First-principles data

compound, space group, system, method, result, experimental value
Mg2PbSiPAs3, P1, -, WC, calculated lowest direct bandgap 0.720 eV, -
BCl2O3RbZn2, "R32, no. 155", at 1.5 gigapascals, HSE06, calculated energy gap 5.72 eV, BCl2O3RbZn2 (R32) at ambient pressure: optical gap 6.25 eV (UV absorption edge)
manganese diantimonide, "I4/mcm, no. 140", -, PBEsol, isotropic aggregate V_P 3.663 km s⁻¹; transverse elastic wave velocity in the polycrystal 1.936 km s⁻¹; elastic Debye temperature θ_D 238.5 K, -
Ir3Sc, "Pm-3m, no. 221", using the TiIr3 cell parameters, PBEsol, mean density of states in a window of roughly ±0.2 eV centred on E_F 0.955 states/eV per atom; average electron speed at the Fermi level 4.295 10⁵ m/s, -